compound  symmetry  system  observed  functional  formation enthalpy [eV per atom]
monoclinic Bi8Br4CrS16Sb3  C2/m, no. 12  -  -  r²SCAN+rVV10  -0.51
monoclinic CrCu16S32Sn8Zn7  C2, no. 5  -  -  HSEsol  -0.60
monoclinic Ag2O4SiZn  Pc, no. 7  -  -  HSE06 hybrid DFT  -1.52
tetragonal CdCuF4  I4/mcm, no. 140  -  -  r²SCAN+U  -2.20
triclinic Al8Mg8N8O7Se  P1, no. 1  -  -  HSE06 hybrid DFT  -1.93
monoclinic I6MnSn2  C2/m, no. 12  -  -  r²SCAN+U+rVV10  -0.62
NaCu4Sb2  C2/m  no spin  -  r2SCAN meta-GGA  -0.13
cubic BiPtSe  P213, no. 198  -  -  r²SCAN+rVV10  -0.39
Cu3PS4  Pmn21  -  -  r²SCAN+rVV10  -0.38
monoclinic O48Pb15ReZr16  Cm, no. 8  -  -  r2SCAN meta-GGA  -2.65
tetragonal AgCoZr4  P4/mmm, no. 123  -  -  r2SCAN meta-GGA  -0.15
trigonal Bi2Se  P-3m1, no. 164  -  -  r²SCAN+rVV10  -0.18
PbHoCuSe3  Pnma  -  -  r2SCAN meta-GGA  -1.19
orthorhombic BaS3Te  Pnma, no. 62  -  -  r²SCAN+rVV10  -1.09
trigonal BFe8Ga7O48Te8  P3, no. 143  -  -  HSE06 hybrid DFT  -1.40
trigonal MgO6Sb2  P-31m, no. 162  -  MgO6Sb2 (bystromite (tetragonal), P42/mnm): formation enthalpy -1743 kJ/mol, or -2.007 eV/atom (powder, 298.15 K, high-temperature oxide melt solution calorimetry)  r²SCAN+rVV10  -1.95
orthorhombic BiCHf3  Cmcm, no. 63  -  -  r2SCAN meta-GGA  -0.58
Th3Pd2Cu  P21/m  -  -  r2SCAN meta-GGA  -0.54
LiNi3O4  C2/m  -  -  r²SCAN+U+rVV10  -1.36
orthorhombic B6CaCo2  Immm, no. 71  -  -  r2SCAN meta-GGA  -0.35
B2 TeTh  -  -  -  r²SCAN+rVV10  -1.28
tetragonal H3Zr2  P42/mcm, no. 132  -  -  r2SCAN meta-GGA  -0.57
monoclinic CaH2O7P2  C2/c, no. 15  -  -  r2SCAN meta-GGA  -2.33
rhombohedral C2HfTa  R-3m, no. 166  spin-restricted  -  r2SCAN meta-GGA  -0.93